DFT results

MoSe2 with 40% MoS2, doped with 10^20.7 cm⁻³ Ta and 10^16.3 cm⁻³ O, grown at 1100 °C with anion share 0.3 and 10^−4 bar of hydrogen, annealed at 675 °C was studied in our DFT code (r2SCAN) (remark: hydrogen from H2 or its compound with the anion, whichever gives it the lower chemical potential), where its log10 hole carrier concentration (cm-3) equals 20.70, its log10 dopant solubility [cm^-3] equals 20.95 and its supersaturation Δμ equals -0.180 eV.
tetragonal V2ThHgO8 (I-4m2) was studied in r2SCAN+rVV10, where its effective mass of electrons equals 1.56 m₀.
Within r2SCAN+rVV10, a (331)-oriented surface of Heusler PbPd2Y (Fm-3m) is found to have a surface energy per unit area of 1.37 J/m2.
orthorhombic SnHfO4 (Pmn2_1) was studied in r2SCAN+rVV10, where its average volume per atom equals 12.2 Å³ per atom.
Within r2SCAN, tetragonal Ga5CoNb (P4/mmm) is found to have an average volume per atom of 15.2 Å³ per atom.
Within VASP (PBEsol), a 4H-SiC crystal grown in hydrogen (10^−1 bar, 2200 °C, anion share 1) with Al incorporated at 10^20.7 cm⁻³ and then heat-treated at 1200 °C (remark: hydrogen from H2 or its compound with the anion, whichever gives it the lower chemical potential) is found to have a log10 hole carrier concentration (cm-3) of 20.70, a log₁₀ of the charge carried by compensating defects in e per cm³ of 17.66, a log10 dopant solubility [cm^-3] of 20.70 and a supersaturation Δμ of -0.00407 eV.
LiNO3 (R-3c) (ion: Li, by: vacancy, directions: 3) was studied in rev-vdW-DF2 (on a learned potential's structures, which DFT didn't relax again where its forces were small, with any size correction from that potential's own relaxations), where its Em (Li vacancy, 3D) equals 0.78 eV.
Within VASP (HSE06), diamond (111) terminated with ⅓ ML each of F, NH2 and OLi is found to have an electron affinity χ of -2.94 eV.
monoclinic HgCs2I4 (P2_1/m) was studied in r2SCAN+rVV10, where its enthalpy of formation equals -1.20 eV per atom.
A (001)-oriented surface of monoclinic Mo2SrN3 (C2/m) was studied in r2SCAN+rVV10, where its surface energy per unit area equals 1.21 J/m2.
Within r2SCAN, a (11-20)-oriented surface of trigonal Al2GaCu2 (P-3m1) is found to have a WF of 4.54 eV.
trigonal HeNb10Ge6 (P-31m) (spin polarisation off) was studied in r2SCAN, where its crystallographic density Dx equals 8.29 g/cm^3, its cohesive energy equals 5.42 eV per atom and its Fermi-level density of states equals 0.378 per eV per atom.
A (001)-oriented surface of tetragonal Ni2KP2 (I4/mmm) (spin polarisation off) was studied in PBE, where its WF equals 1.04 eV.
D019 Fe3Sn (P63/mmc) was studied in r2SCAN, where its magnetic moment equals 2.00 Bohr magnetons per atom. In experiments on it, the net moment is 1.7 μB/atom (at 2 K, by SQUID magnetometry, on a single crystal).
A (110)-oriented surface of cubic LaTe (Pm-3m) was studied in PBE, where its surface energy per unit area equals 0.52 J/m2.
Within r2SCAN, Li2RaBaH6 (P4/mmm) is found to have an enthalpy of formation of -0.59 eV per atom.
hexagonal KAs4O6Br (P6/mmm) was studied in vdW-DF3-opt2, where its average volume per atom equals 17.9 Å³ per atom. Experimentally, KAs4O6Br (P6/mmm) has a volume of 17.91 Å³/atom (diffraction).
Within r2SCAN, monoclinic Re3In2Se6 (C2/c) is found to have an enthalpy of formation of -0.45 eV per atom.
BEtCl2, 150 °C was studied in B3LYP-D3(BJ) saddle energies with OrbMol vibrations in transition-state theory and a hole-coating simulation, where its log10 of the dose required to coat the hole (Pa·s) equals 1.47 and its base-10 logarithm of the coverage fraction on the slower surface equals -3.45.
ScGa7Al2O15 (R-3) was studied in r2SCAN, where its magnetic moment equals 0.00 Bohr magnetons per atom.
tetragonal IrNdSi3 (I4mm) was studied in r2SCAN, where its enthalpy of formation equals -0.86 eV per atom.
Within PBEsol, rhombohedral InTlF6 (R-3) is found to have an average volume per atom of 15.6 Å³ per atom.
A (01-15)-oriented surface of rhombohedral ThAuN (R-3m) was studied in r2SCAN+rVV10, where its surface energy per unit area equals 0.99 J/m2.
Within r2SCAN, tetragonal CuYAs2 (I4/mmm) is found to have a crystallographic density Dx of 6.70 g/cm^3, a decomposition energy ΔEd (compound minus competing phases) of 15 meV per atom, a cohesive energy of 4.36 eV per atom and a Fermi-level density of states of 0.19 per eV per atom.
an impurity atom of germanium in the Al45Ga1B2N48 lattice was studied in HSE (32% exact exchange), where its energy above the strain-free binary end members equals 72 meV per cation.
hexagonal AlMgLa3S7 (P6_3) was studied in r2SCAN, where its average volume per atom equals 23.2 Å³ per atom.
GaN: the GaN(10−10) surface with 4 Mg added and 3 Ga removed, structure e5631e was studied in our DFT code (PBEsol), where its energy relative to the initial configuration equals -0.75 eV.
Ba2Sr2Pd11Cd2 (R-3m) was studied in r2SCAN, where its average volume per atom equals 21.3 Å³ per atom.
Within r2SCAN+rVV10, pyrite FeS2 (Pa-3) is found to have an average volume per atom of 13.0 Å³ per atom. Measurements on FeS2 (Pa-3) find a volume of 13.24 Å³/atom (diffraction).
Within vdW-DF-cx, trigonal MgPbGe2Cl14 (P-31c) is found to have an enthalpy of formation of -1.14 eV per atom.
Within our DFT code (PBEsol), 42 nm Si layer doped with 6×10²⁰ cm⁻³ P on a substrate doped with 2×10¹⁷ cm⁻³ B after annealing at 1250 °C for 0.001 s is found to have a R_□ of 113 Ω/sq and an electrically active impurity concentration at the surface of 40.5 10¹⁹ cm⁻³.
Within PBE, the (001) surface of ThGeS (I4/mmm) is found to have a surface energy per unit area of 0.48 J/m2.